Calculated properties

With r2SCAN, we obtain for alpha-silver gallium oxide a bulk modulus K of 161 GPa. When it is measured, the bulk modulus is 172 GPa (delafossite, powder, high-pressure X-ray diffraction).
With rigid-ion Morse (force field), we obtain for Ba2CaO9Sn3 (P-3m1, No. 164) a softest optical mode frequency at q = 0 (negative if unstable) of -54.18 cm-1.
With HSE06@PBE, we obtain for a sheet of GaInS2 a calculated smallest direct gap of 3.076 eV.
With PBEsol, we obtain for AlCoO6Y2 (P-6m2, No. 187) (remark: not the ground state) an E_f of -2.76 eV per atom.